First-principles data

Calculations on TiMoSe2Te2 [Pm] (at 1.5 GPa) with PBE+D3(BJ) yield a cell parameter a of 5.945 angstrom, a b-axis lattice constant of 3.429 angstrom, a c-axis lattice parameter of 12.93 angstrom, a theoretical density of 7.095 g/cm^3, a mean distance to the closest neighbouring atom of 2.590 angstrom and a shortest Te–X distance (X in the first shell) of 2.718 angstrom. Calculations on SnGe3 [P3m1] with PBE yield a cell parameter a of 4.219 angstrom, a c-axis lattice parameter of 6.972 angstrom, a theoretical density of 5.199 g/cm^3, a mean distance to the closest neighbouring atom of 2.551 angstrom, a shortest Sn–X distance (X in the first shell) of 2.626 angstrom and a longest Sn bond length in the first coordination shell of 2.694 angstrom. Calculations on FeSb2O4 [P4_2/mbc] with PET-OMat-S (machine-learned potential) yield an atomic volume of 16.6 A^3/atom. Measurements on it find a volume of 15.60 Å³/atom (diffraction). Calculations on GeSi3O8 [C2] (-3% axial strain along [001] at fixed cross-section) with PBEsol yield a strain energy of 2.245 meV per atom and a longitudinal stress in uniaxial tension (+) or compression (−) of -1.208 GPa. With PBE, we obtain for PrCoPd [Cmcm] a ΔE_f of -0.29 eV atom⁻¹. With PBEsol, we obtain for K2Na2OI2 [I4/mmm] (+3.6% shear deformation between [100] and [001]) a calculated E_g (direct) of 1.427 eV. With PBEsol, we obtain for SnSi3C2Ge2 [Pmm2] (-1.2% biaxial strain in the (100) plane) an atomic volume of 16.0 A^3/atom. Calculations on GaAl3P2As2 [Pmm2] with PBEsol yield a ΔE_f of -0.46 eV atom⁻¹. With PBE, we obtain for a sheet of Ge2PBr (-1.2% uniaxial strain along a shortest lattice vector) an electron affinity of 4.32 eV. Calculations on a nanosheet of TaS2 with LDA+SOC yield a density of electronic states g(E) within roughly 0.2 eV on either side of the Fermi level of 0.708 states/eV per atom. With PBE, we obtain for NbTaCo2 [P4/mmm] (remark: doubtful) a density of electronic states g(E) within roughly 0.2 eV on either side of the Fermi level of 0.708 states/eV per atom, a spin polarization ratio near the Fermi energy of 15.15 % and a (ρλ)_c of 12.86 10⁻¹⁶ Ω m². With PBE, we obtain for PdRh2O4 [Fd-3m] (cell parameters taken from CuRh2O4) (remark: doubtful) a density of electronic states g(E) within roughly 0.4 eV on either side of the Fermi level of 0.819 states/eV per atom. Calculations on GeSiO4 [P2_1] (pressure: 12 GPa) with r²SCAN yield an orientationally averaged effective hole mass (harmonic average) of 1.605 mₑ. With HSE06, we obtain for AlVO4 [Cmmm] a calculated band gap E_g of 1.48 eV. Calculations on Ga3Al [I4/mmm] (pressure: 4 GPa) with PBE yield a lowest optical phonon frequency at Γ (imaginary shown as negative) of 93.36 1/cm. Calculations on zincblende InP with GW (G₀W₀@PBE) yield a calculated band gap E_g of 0.89 eV. Experimentally, it has a band gap of 1.35 eV (sphalerite, at Γ).